DFT results

We ran PBEsol on 21R-silicon carbide (space group R3m) (remark: without LO-TO splitting) and found that its highest phonon wavenumber at q = 0 (without LO–TO splitting) is 939 1/cm. Measurements on SiC (3-layer polytype, F-43m) find a highest zone-centre phonon of 795 cm⁻¹ (Raman).